Within DFT (LDA), Co₅Pd₃ [R3m, no. 160] (ferromagnetically ordered) (remark: doubtful: it includes the strain energy of another functional's geometry) is found to have a formation enthalpy of 0.2 eV/atom.
Within DFT-HSE06, BaNbP₂ [R3̄m, no. 166] (remark: doubtful: it includes the strain energy of another functional's geometry) is found to have a formation enthalpy of -0.9 eV/atom.
Within MACE-MPA-0 (machine-learned potential), Ga₃B₄As₄Sb₃ [R3m, no. 160] is found to have a formation enthalpy of 0.2 eV/atom.
AgIn₂BiSe₂ [I4̄m2, no. 119] was studied in DFT-r2SCAN, where its formation enthalpy equals -0.3 eV/atom.
Within DFT (LDA), C₂N₄O₄Se₃ [C2/c, no. 15] (remark: doubtful: it includes the strain energy of another functional's geometry) is found to have a formation enthalpy of 0.1 eV/atom.
Hf₂VGe₂ [P4/mbm, no. 127] was studied in DFT-r2SCAN, where its formation enthalpy equals -0.6 eV/atom.
In the lab, BaMoO4 (scheelite, tetragonal, I41/a) shows a formation enthalpy of -1550 kJ/mol (powder, 298.15 K, solution calorimetry). BaMoO₄ [I4₁/amd, no. 141] was studied in DFT (LDA) (remark: doubtful: it includes the strain energy of another functional's geometry), where its formation enthalpy equals -2.8 eV/atom.
LiCoC₄O₄ [I4̄m2, no. 119] was studied in DFT-r2SCAN, where its formation enthalpy equals -0.8 eV/atom.
MgCdY6In4 [P4/mmm] was studied in DFT-HSE06, where its formation enthalpy equals -0.5 eV/atom.
Within DFT (LDA), Nb₃MoCo₂Cu₂ [P4mm, no. 99] (remark: doubtful: it includes the strain energy of another functional's geometry) is found to have a formation enthalpy of 0.1 eV/atom.
Pt₂AgS₄ [P2/m, no. 10] was studied in DFT-r2SCAN, where its formation enthalpy equals -0.4 eV/atom.
Within PET-OMat-S (machine-learned potential), Mn16SiGe [C2/m] is found to have a formation enthalpy of -0.1 eV/atom.
Within DFT-r2SCAN, Mn₂InGe [P4/mmm, no. 123] (remark: doubtful: it relaxed to a cell whose proportions differ from the given one's by over 8%) is found to have a formation enthalpy of 0.0 eV/atom.
Within SOGGA, Sr₄In₂C [I4₁/amd, no. 141] (remark: doubtful: it includes the strain energy of another functional's geometry) is found to have a formation enthalpy of 0.0 eV/atom.
Within DFT-PBEsol, AgCu₄PdSn₂ [Pmm2, no. 25] is found to have a formation enthalpy of -0.1 eV/atom.
Measurements on TaB2 (P6/mmm) find a formation enthalpy of -50 kcal/mol (298 K). Within DFT-r2SCAN, AlB2-type TaB2 [P6/mmm] is found to have a formation enthalpy of -0.7 eV/atom.